Computed values

tetragonal MnSn2 (I4/mcm, tetragonal) | PET-OMATPES (a learned potential that was trained on r2SCAN), at its own relaxed structure and not DFT's | average volume per atom: 21 Å3/atom; vs observed: volume 20.13 Å³/atom (diffraction)
CsCu2I3 (Cmcm) | BLYP (remark: it relaxed far from the starting structure) | average volume per atom: 43 Å3/atom; vs observed: volume 34.94 Å³/atom (diffraction)
rock-salt RbF (Fm-3m) | HSEsol | average volume per atom: 22 Å3/atom; vs observed: volume 22.43 Å³/atom (diffraction)
ZnSeO3 (Pbca) | LAK | average volume per atom: 14 Å3/atom; vs observed: volume 13.40 Å³/atom (diffraction)
alpha-SrSiO3 (C2/c) | PET-MAD (a learned potential that was trained on r2SCAN), at its own relaxed structure and not DFT's | average volume per atom: 15 Å3/atom; vs observed: volume 14.92 Å³/atom (293 K, diffraction)
orthorhombic CsSmGeSe4 (P212121, orthorhombic) | LDA | average volume per atom: 29 Å3/atom; vs observed: volume 31.04 Å³/atom (298 K, diffraction)
monoclinic AuTeI (P21/c, monoclinic) | AM05 (remark: it relaxed far from the starting structure) | average volume per atom: 55 Å3/atom; vs observed: volume 32.36 Å³/atom (diffraction)
orthorhombic Ba2SiO4 | HSE06 | average volume per atom: 16 Å3/atom; vs observed: volume 15.84 Å³/atom (diffraction)
fcc Ca (Fm-3m) | AM05 | average volume per atom: 41 Å3/atom; vs observed: volume 43.93 Å³/atom (298 K, diffraction)
marcasite-type RuP2 (Pnnm) | vdW-DF-cx | average volume per atom: 14 Å3/atom; vs observed: volume 14.42 Å³/atom (diffraction)
alpha-NiS (P63/mmc, hexagonal) | r2SCANh | average volume per atom: 14 Å3/atom; vs observed: volume 13.60 Å³/atom (diffraction)
NaCl-type BaO | PET-MAD (a learned potential that was trained on r2SCAN), at its own relaxed structure and not DFT's | average volume per atom: 21 Å3/atom
monoclinic Tl2SnS3 (C2/m, monoclinic) | PBE | average volume per atom: 30 Å3/atom; vs observed: volume 27.15 Å³/atom (diffraction)
β-UO3 | HSEsol | average volume per atom: 15 Å3/atom; vs observed: UO3 (Pm-3m): volume 17.82 Å³/atom (diffraction)
Na6Si3OS8 (P21/c) | HSEsol | average volume per atom: 22 Å3/atom
atokite (Pd3Sn) | HSE06+D3 | average volume per atom: 15 Å3/atom; vs observed: volume 15.61 Å³/atom (diffraction)
orthorhombic NaSc(SeO3)2 (Pnma, orthorhombic) | revPBE | average volume per atom: 16 Å3/atom; vs observed: volume 14.24 Å³/atom (298 K, diffraction)
Y3Ga5O12 (Ia-3d) | revTPSS | average volume per atom: 12 Å3/atom; vs observed: volume 11.55 Å³/atom (diffraction)
orthorhombic CsCeCdSe3 (Cmcm, orthorhombic) | PBE | average volume per atom: 35 Å3/atom; vs observed: volume 32.91 Å³/atom (153 K, diffraction)
cubic Sc2O3 (Ia-3) | LAK | average volume per atom: 12 Å3/atom; vs observed: volume 11.80 Å³/atom (diffraction)
cubic perovskite CaTiO3 | PBE+D3 | average volume per atom: 11 Å3/atom; vs observed: CaTiO3 (Pnma): volume 11.18 Å³/atom (diffraction)
pyrite-type OsSe2 | rev-vdW-DF2 | average volume per atom: 18 Å3/atom; vs observed: volume 17.52 Å³/atom (diffraction)
elpasolite Cs2AgInCl6 | MS2 | average volume per atom: 29 Å3/atom; vs observed: volume 28.68 Å³/atom (213 K, diffraction)
hexagonal CeCo3B2 (P6/mmm, hexagonal) | r2SCAN+rVV10 | average volume per atom: 11 Å3/atom; vs observed: volume 11.23 Å³/atom (diffraction)
AgI (F-43m) | LDA | average volume per atom: 32 Å3/atom; vs observed: volume 34.31 Å³/atom (diffraction)
L12 LuPt3 (Pm-3m) | PET-OMat (a learned potential that was trained on PBE), at its own relaxed structure and not DFT's | average volume per atom: 17 Å3/atom; vs observed: volume 16.33 Å³/atom (diffraction)
SrBi2O6 (P-31m) | LAK | average volume per atom: 16 Å3/atom; vs observed: volume 15.77 Å³/atom (diffraction)
L21 Ru2TiGe | PET-MAD (a learned potential that was trained on r2SCAN), at its own relaxed structure and not DFT's | average volume per atom: 14 Å3/atom
tetragonal Th3Si2 (P4/mbm, tetragonal) | vdW-DF3-opt2 | average volume per atom: 25 Å3/atom; vs observed: volume 25.50 Å³/atom (diffraction)
delafossite CuInO2 (R-3m, rhombohedral) | r2SCAN0 | average volume per atom: 13 Å3/atom; vs observed: volume 13.60 Å³/atom (diffraction)
rock-salt NbC (Fm-3m, cubic) | OFR2 | average volume per atom: 11 Å3/atom; vs observed: volume 11.16 Å³/atom (diffraction)
B32 LiIn | r2SCAN+D4 | average volume per atom: 20 Å3/atom; vs observed: volume 19.53 Å³/atom (diffraction)